Simulation summary

At the PBEsol level, CrCo2 (space group Cmcm) shows an incompressibility of 294 GPa. According to PBEsol, face-centered cubic nickel has an incompressibility of 227 GPa. Measurements on it find a bulk modulus of 186 GPa. At the PET-OMat-S (machine-learned potential) level, monoclinic Mg2Cd5S5Se2 (space group Cm) shows an incompressibility of 50 GPa. At the PET-OMat-S (machine-learned potential) level, monoclinic AuSn2Sb3 (space group Cc) shows an incompressibility of 40 GPa. At the PET-OMat-S (machine-learned potential) level, rhombohedral Y3Fe2Co6Ni (space group R-3m) shows an incompressibility of 109 GPa. According to MACE-MPA-0 (machine-learned potential), Mn6AlGe (space group P-6m2) (remark: not the ground state) has an incompressibility of 99 GPa. At the r2SCAN level, 3R-GaAgO2 shows an incompressibility of 161 GPa. In experiments on GaAgO2 (R-3m), the bulk modulus is 172 GPa (delafossite, powder, high-pressure X-ray diffraction). At the PET-OMat-S (machine-learned potential) level, tetragonal InGaSe2 (space group P4/mmm) shows an incompressibility of 53 GPa. At the EAM (force field) level, tetragonal Ti3Mo5 (space group P4/mmm) shows an incompressibility of 195 GPa. According to MACE-MPA-0 (machine-learned potential), rhombohedral Ti2FeN (space group R-3m) (remark: doubtful: it relaxed to a cell whose proportions differ from the given one's by over 8%) has an incompressibility of 154 GPa. At the SevenNet-l3i5 (machine-learned potential) level, hexagonal Mg6ZnGa2 (space group P-62m) shows an incompressibility of 46 GPa. At the MACE-MPA-0 (machine-learned potential) level, orthorhombic Ti2Mg3Al3 (space group Pmmm) shows an incompressibility of 72 GPa.